{"compound": "BaSrMgAs2", "space_group": "Cm, monoclinic", "method": "RS-DDH", "calculated band gap [eV]": 1.69}
{"compound": "LaAu4Pd", "space_group": "F-43m, cubic", "method": "DFT-HSE06", "remark": "without LO-TO splitting", "highest phonon wavenumber at q = 0 (without LO–TO splitting) [1/cm]": 213}
{"compound": "copper gallium selenide", "space_group": "P3m1, trigonal", "method": "rev-vdW-DF2", "average volume per atom [Å^3/atom]": 23.1, "measured": "CuGaSe2 (I-42d): volume = 21.76 Å³/atom (293 K, diffraction)"}
{"compound": "CsRbAuBi", "space_group": "Ama2", "method": "DFT-r2SCAN", "frequency of the lowest Γ-point optical mode (negative values denote imaginary frequencies) [1/cm]": 23.32}
{"compound": "TiAl3-type Pd3In", "space_group": "I4/mmm", "system": "at 5 GPa", "method": "vdW-DF2", "electronic density of states near the Fermi level (within about 0.2 eV) [states/eV per atom]": 0.406, "average band velocity magnitude at EF [10⁵ m/s]": 6.483}
{"compound": "HfVW2", "space_group": "Cmmm", "method": "r²SCAN+rVV10", "average volume per atom [Å^3/atom]": 16.1}
{"compound": "molybdenum monophosphide", "space_group": "Pnma, orthorhombic", "method": "DFT (LDA)", "average volume per atom [Å^3/atom]": 14.0, "measured": "MoP (P-6m2): volume = 14.35 Å³/atom (diffraction)"}
{"compound": "BaHfSiO5", "space_group": "C2/c, monoclinic", "method": "r²SCAN+D3(BJ)-ATM", "calculated band gap [eV]": 4.86}
{"compound": "SrMg2Bi2", "space_group": "I4/mmm, tetragonal", "method": "DFT-HSE06", "average volume per atom [Å^3/atom]": 31.0}
{"compound": "TaTiC", "space_group": "P31m, trigonal", "method": "DFT-r2SCAN", "average volume per atom [Å^3/atom]": 13.4}
{"compound": "Ba3Tl2O5Se", "space_group": "P4/mmm", "method": "DFT-PBEsol", "frequency of the lowest Γ-point optical mode (negative values denote imaginary frequencies) [1/cm]": -98.52}
{"compound": "Mg2Zn2Se3Te", "space_group": "Pm, monoclinic", "method": "DFT-PBEsol", "frequency of the lowest Γ-point optical mode (negative values denote imaginary frequencies) [1/cm]": 45.60, "⟨ε∞⟩": 6.345, "long-wavelength refractive index n∞ averaged over polarisation directions": 2.519}
{"compound": "HfTaAl2", "space_group": "Cmmm, orthorhombic", "method": "DFT-r2SCAN", "bulk elastic modulus [GPa]": 142}
{"compound": "InGaSSe", "space_group": "P3m1, trigonal", "system": "ε_biax = +0.75% in the (0001) plane", "method": "CAM-B3LYP", "calculated band gap [eV]": 3.68}
{"compound": "BaSrSi", "space_group": "F-43m", "method": "AM05", "remark": "doubtful: the gap is so narrow that the bands may be crossed or inverted", "calculated direct band gap [eV]": 0.122}
{"compound": "V2MoAu", "space_group": "P4/mmm", "method": "DFT-r2SCAN", "ρ [g/cc]": 11.04, "mean nearest-neighbour (NN) spacing [Å]": 2.646, "cell length a [Å]": 3.143, "cell length c [Å]": 6.011, "average V-site bond length (14 nearest neighbors) [Å]": 2.862}
{"compound": "RbZnGaBr6", "space_group": "P312, trigonal", "method": "PET-OMAD-S (machine-learned potential)", "average volume per atom [Å^3/atom]": 32.6}
{"compound": "Sb4Te4I3Cl", "space_group": "Cm, monoclinic", "method": "rVV10", "frequency of the lowest Γ-point optical mode (negative values denote imaginary frequencies) [1/cm]": 20.73}
{"compound": "LuSc2S4", "space_group": "C2/m", "method": "DFT-HSE06", "formation energy [eV atom⁻¹]": -2.19}
{"compound": "ordered InP0.8Sb0.2", "space_group": "I-4, tetragonal", "system": "in the In5As4Sb lattice", "method": "GFN1-xTB (tight binding)", "remark": "without LO-TO splitting", "highest phonon wavenumber at q = 0 (without LO–TO splitting) [1/cm]": 313}
{"compound": "CdSn2I4Br2", "space_group": "C2/m, monoclinic", "method": "r²SCAN+rVV10", "mh* (harmonic average over directions) [mₑ]": 0.952, "Voigt–Reuss–Hill shear modulus [GPa]": 6.81, "Young's modulus E in the Hill approximation [GPa]": 17.71, "maximum zone-centre vibrational frequency of the computational cell [1/cm]": 147.6, "Hill-averaged Poisson ratio": 0.301}
{"compound": "TiVNi", "space_group": "I4mm, tetragonal", "system": "in the TiNbNi lattice", "method": "vdW-DF3-opt2", "electronic density of states near the Fermi level (within about 0.2 eV) [states/eV per atom]": 1.052, "average band velocity magnitude at EF [10⁵ m/s]": 2.221}
{"compound": "ordered InTe0.5S0.5", "space_group": "R3m, rhombohedral", "method": "DFT-r2SCAN", "average volume per atom [Å^3/atom]": 26.9}
{"compound": "AlB2As3", "space_group": "P3m1, trigonal", "method": "DFT-HSE06", "calculated direct band gap [eV]": 1.655}
{"compound": "CaFe2O4-type strontium yttrate", "method": "DFT-r2SCAN", "⟨ε∞⟩": 3.855, "long-wavelength refractive index n∞ averaged over polarisation directions": 1.963}
{"compound": "RhNiCu2", "space_group": "Fm-3m, cubic", "method": "PET-OMat-S (machine-learned potential)", "average volume per atom [Å^3/atom]": 12.3}
{"compound": "SrSb3", "space_group": "C2/m", "method": "HISS", "average volume per atom [Å^3/atom]": 33.9}
{"compound": "antimony sulfide bromide", "space_group": "P3m1, trigonal", "method": "r²SCAN+D3(BJ)", "remark": "without LO-TO splitting", "highest phonon wavenumber at q = 0 (without LO–TO splitting) [1/cm]": 279}
{"compound": "SnCdSeTe", "space_group": "Pm, monoclinic", "system": "in the SnZnSeTe lattice", "method": "optB88-vdW", "electronic density of states near the Fermi level (within about 0.2 eV) [states/eV per atom]": 0.156, "average band velocity magnitude at EF [10⁵ m/s]": 4.441}
{"compound": "ordered Cd0.75Mg0.25O", "space_group": "Pmmm, orthorhombic", "system": "in the Ca3MgO4 lattice", "method": "optB88-vdW", "electronic density of states near the Fermi level (within about 0.2 eV) [states/eV per atom]": 0.094}
{"compound": "Nb2PtAu", "space_group": "P4/mmm, tetragonal", "method": "DFT-HSE06", "Voigt–Reuss–Hill shear modulus [GPa]": 101.5, "Young's modulus E in the Hill approximation [GPa]": 264.5, "elastic stiffness constant C11 [GPa]": 291.4, "elastic stiffness constant C12 [GPa]": 199.4, "elastic stiffness constant C13 [GPa]": 166.9, "elastic stiffness constant C33 [GPa]": 365.1}
{"compound": "In2BiSe", "space_group": "R-3m, rhombohedral", "method": "WC", "electronic density of states near the Fermi level (within about 0.2 eV) [states/eV per atom]": 0.420, "average band velocity magnitude at EF [10⁵ m/s]": 8.690}